| compound | symmetry | system | functional | volume [Å³ per atom] | experiment |
|---|---|---|---|---|---|
| Ba₃V₂O₈ | R-3m | -1% uniaxial strain along [1-100] | r2SCAN | 16 | unstrained Ba3V2O8 (R-3m): volume = 15.70 Å³/atom (diffraction) |